DFT results

We ran DFT-PBEsol on C$_2$Nb$_2$TaV (Cm) (+1.2% strain applied along the [100] axis) and found that its calculated energy band gap is 0.0 eV. When MgAl (R-3m) is calculated with rSCAN, the calculated energy band gap is 0.0 eV. As measured, MgAl (phase not stated) has a band gap of 0 eV (metallic, no gap). We ran PBE+D3(BJ) on ordered W$_{0.5}$Mo$_{0.5}$S$_2$ (C2/m) and found that its calculated energy band gap is 0.8 eV. Measurements on W0.5Mo0.5S2 (alloy, P63/mmc) find a band gap of 1.4 eV (photoluminescence at ambient conditions). We ran HSE03 on CaHf$_2$O$_6$Sr (Fm$\bar{3}$m) and found that its calculated energy band gap is 5.0 eV. We ran r2SCAN+SOC on Pb2Hf2P3Cl3 (P-6m2) and found that its calculated energy band gap is 0.0 eV. We ran GW (G0W0@PBE) on ordered AlP$_{0.5}$As$_{0.5}$ (R3m) (under an applied pressure of 8 GPa) and found that its calculated energy band gap is 1.9 eV. We ran DFT-PBEsol on BaMoS3 (P63/mmc) (-1.6% biaxial strain in the (11-20) plane) and found that its calculated energy band gap is 0.0 eV. When CdZnO2 (P3m1) (-1.5% biaxial strain in the (0001) plane) is calculated with hybrid DFT (HSE06), the calculated energy band gap is 0.8 eV. When delafossite LaCuO2 (R-3m) (+1.5% biaxial strain in the (0001) plane) is calculated with DFT (r2SCAN), the calculated energy band gap is 2.6 eV. We ran DFT (r2SCAN) on Al$_5$Cu$_3$Pt$_2$ (P4/mmm) (+1.5% (001) biaxial strain, out-of-plane dimension fixed) and found that its calculated energy band gap is 0.0 eV. When a two-dimensional (2D) nanosheet of AsBrW (under an in-plane biaxial strain of +0.5%) is calculated with DFT-PBEsol, the calculated energy band gap is 0.0 eV. We ran DFT (r2SCAN) on ordered W$_{0.8}$Mo$_{0.2}$C (Cm) and found that its calculated energy band gap is 0.0 eV. When Mg$_2$O$_3$Zn (C2/m) (C2/m ordering, 50% unlike pairs) is calculated with DFT-PBEsol, the calculated energy band gap is 2.5 eV. When w-BN (P6$_3$mc) is calculated with DFT-PBEsol, the calculated energy band gap is 4.9 eV. Measurements on BN (h-BN, P63/mmc) find a band gap of 5.9 eV (approximate). We ran HSE06@PBE on ordered In$_{0.5}$Al$_{0.5}$P (P$\bar{4}$m2) (+2% (001) biaxial strain, out-of-plane dimension fixed) and found that its calculated energy band gap is 2.1 eV. In experiments on In0.5Al0.5P (alloy, F-43m), the smallest direct gap is 2.69 eV (film, 5 K). We ran DFT-PBEsol on a two-dimensional (2D) nanosheet of In$_3$SSe$_2$ (under an in-plane biaxial strain of +0.5%) and found that its calculated energy band gap is 1.6 eV.